Calculated properties

Compound & Space group & System & Theory & Remark & Atomic volume [Å³/atom] & experimental value \\
\hline
L12 PdAu3 & Pm-3m, cubic & - & r2SCAN+rVV10 & - & 16.5 & - \\
AgAlO2 (silver aluminum oxide) & R3m, rhombohedral & at 3 GPa & DFT (PBE) & - & 10.9 & AgAlO2 (P63/mmc) at ambient pressure: volume = 11.09 Å³/atom (diffraction) \\
MnSe (manganese(II) selenide) & Pmc21, orthorhombic & - & PET-OMat-S+D3(BJ) (machine-learned potential) & doubtful & 24.9 & MnSe (P63mc): volume = 24.70 Å³/atom (diffraction) \\
WMo3Se8 & P-6m2, hexagonal & +1% biaxial strain in the (0001) plane & rev-vdW-DF2 & - & 20.8 & - \\
HgCdTe2 & R3m & - & Stillinger-Weber (force field) & - & 33.8 & - \\
scheelite lanthanum niobate & - & +3% biaxial strain in the (001) plane & MACE-MPA-0 (machine-learned potential) & - & 15.0 & unstrained LaNbO4 (C2/c): volume = 13.95 Å³/atom (diffraction) \\
BeIBr & Ima2, orthorhombic & - & PBE+D3(BJ) & - & 30.4 & - \\
TiCoSi & P-62m, hexagonal & - & DFT (PBEsol) & - & 12.6 & - \\
Ge5Si11 & Pm, monoclinic & -1% biaxial strain in the (010) plane & PET-OMAD-S (machine-learned potential) & - & 20.5 & - \\
WReS3Se & Cm & - & PBE+D3(BJ) & - & 17.7 & - \\
diamond-cubic silicon & - & at 1.5 GPa & r2SCAN+rVV10 & - & 19.7 & Si (Fd-3m) at ambient pressure: volume = 20.02 Å³/atom (diffraction) \\
Na2MgMn3O8 & R-3m, rhombohedral & - & DFT (PBE) & - & 11.2 & - \\
Cd2HfSnO6 & R3, rhombohedral & - & r2SCAN meta-GGA & - & 12.6 & - \\
Pb2SnNbO6 & P4/mmm, tetragonal & at 5 GPa & AM05 & - & 13.4 & - \\
Cs2FBr & P4/mbm, tetragonal & - & vdW-DF-C09 & - & 32.3 & - \\
FeCoNi2 & Pmma, orthorhombic & +1.6% biaxial strain in the (001) plane & MACE-MPA-0 (machine-learned potential) & - & 11.5 & - \\
HfTaV4N6 & P3m1, trigonal & -1.6% biaxial strain in the (10-10) plane & r2SCAN meta-GGA & - & 9.5 & - \\
α-LiSiNO & - & - & PBE+D3(BJ) & - & 9.8 & - \\
theophrastite (H2NiO2) & - & - & rev-vdW-DF2 & - & 7.6 & volume = 7.80 Å³/atom (293 K, diffraction) \\
β-silicon nitride & - & -3% uniaxial strain along [1-100] & PBEsol+D3(BJ) & - & 10.2 & unstrained Si3N4 (P63/m): volume = 10.42 Å³/atom (diffraction) \\
Na3OI & Pm-3m, cubic & -1.2% biaxial strain in the (001) plane & DFT-LDA & - & 19.0 & - \\
Na5MnO5 & C2/c, monoclinic & no spin & PBE+U & - & 13.6 & - \\
D022 hafnium trialuminide & I4/mmm, tetragonal & - & r2SCAN meta-GGA & - & 17.0 & - \\
TiNbSi2 & Cmmm & - & LAK & - & 15.6 & - \\